r2SCAN+rVV10 run on Rb₂CuHgBr₆ (space group P1̄) finished: maximum atomic magnetic moment μ_max = 0.50 μ_B, magnetization = 0.00 T, energy advantage of parallel spin alignment over the best alternative arrangement = -5 meV per magnetic atom
r2SCAN+rVV10 run on MgNi₆O₇ (space group R3̄) finished: maximum atomic magnetic moment μ_max = 1.58 μ_B, magnetization = 0.00 T, energy advantage of parallel spin alignment over the best alternative arrangement = -147 meV per magnetic atom
PBE run on CeRh₂B₂C (space group I4/mmm) finished: maximum atomic magnetic moment μ_max = 0.19 μ_B, magnetization = 0.03 T, magnitude of the spin polarization at the Fermi level = 46 %, energy advantage of parallel spin alignment over the best alternative arrangement = 1 meV per magnetic atom
r2SCAN run on Mn₃FeGeSb (space group Pmm2) (remark: the magnetic order is undecided) finished: maximum atomic magnetic moment μ_max = 3.94 μ_B, magnetization = 0.71 T, magnitude of the spin polarization at the Fermi level = 24 %, energy advantage of parallel spin alignment over the best alternative arrangement = -52.5 meV per magnetic atom
HSE06 run on MnTcO₃ (space group R3̄) finished: maximum atomic magnetic moment μ_max = 4.09 μ_B, magnetization = 0.41 T
r2SCAN run on perovskite CuSeO₃ (space group Pnma) finished: maximum atomic magnetic moment μ_max = 0.66 μ_B, magnetization = 0.20 T; vs experimental value: saturation moment per atom 0.16 μB (powder, SQUID magnetometry in 1 T); CuSeO3 (monoclinic, P21/c): ordered moment 0.46 μB (for Cu, 1.5 K, neutron diffraction)
r2SCAN+U run on Fe4O(BO3)3 (space group P3) finished: maximum atomic magnetic moment μ_max = 3.97 μ_B, magnetization = 0.06 T, energy advantage of parallel spin alignment over the best alternative arrangement = -139 meV per magnetic atom
r2SCAN+rVV10 run on MnBr₂ (space group C2/m) finished: maximum atomic magnetic moment μ_max = 4.47 μ_B, magnetization = 0.00 T, energy advantage of parallel spin alignment over the best alternative arrangement = -34 meV per magnetic atom; vs experimental value: MnBr2 (CdI2 type, P-3m1): ordered moment 5 μB (for Mn)
PBE run on MnPtF₆ (space group R3̄) finished: maximum atomic magnetic moment μ_max = 3.83 μ_B, magnetization = 0.00 T, energy advantage of parallel spin alignment over the best alternative arrangement = -47 meV per magnetic atom
r2SCAN+rVV10 run on Sr₂CrCl₆ (space group C2/m) finished: maximum atomic magnetic moment μ_max = 3.40 μ_B, magnetization = 0.00 T, energy advantage of parallel spin alignment over the best alternative arrangement = -4 meV per magnetic atom
r2SCAN run on Ni₂MnSi (space group Pmmn) finished: maximum atomic magnetic moment μ_max = 3.48 μ_B, magnetization = 1.10 T, magnitude of the spin polarization at the Fermi level = 18 %, energy advantage of parallel spin alignment over the best alternative arrangement = 51 meV per magnetic atom
PBE run on CrCu₂ (space group Fd3̄m) finished: maximum atomic magnetic moment μ_max = 3.42 μ_B, magnetization = 0.00 T, magnitude of the spin polarization at the Fermi level = 0.0 %, energy advantage of parallel spin alignment over the best alternative arrangement = -304 meV per magnetic atom